Computed values

* Cd3ZnSe3Te [Cm], -1.5% uniaxial strain along [100]: Stillinger-Weber (force field) (remark: without LO-TO splitting) highest-frequency Γ mode without LO–TO splitting 298 cm^-1
* SrIrGe2 [R-3m], +2.25% biaxial strain in the (0001) plane: HSE06 volume per atom 21.6 Å3/atom
* WRuIrCu [Pmmm]: RPA@r2SCAN enthalpy of formation 0.08 eV atom⁻¹
* GeSe2O6 [P21/c, No. 14], +1% biaxial (100) strain at constant perpendicular cell length: PBEsol total (electronic + ionic) dielectric constant 8.3
* kotulskite (palladium monotelluride), ε_biax = -2.4% in the (10-10) plane: PBEsol lowest q = 0 optical phonon frequency ν_opt (minus sign if imaginary) 58.76 cm^-1, λ_e-ph 0.618, electron MFP at 300 K 5.549 nm; vs experimental value: unstrained PdTe (P63/mmc): electron–phonon coupling constant 0.7 (polycrystal, by McMillan's formula, McMillan formula from Tc and a Debye temperature of 200 K)
* lithium barium selenide (Li2BaSe2) [I4/mmm, No. 139]: PBEsol+D3 volume per atom 22.0 Å3/atom
* MgYScIn intermetallic [F-43m, No. 216]: PET-OMAD-S (machine-learned potential) enthalpy of formation -0.34 eV atom⁻¹
* Sc4CS3 [I4/mmm, No. 139]: PBEsol compression modulus 115 GPa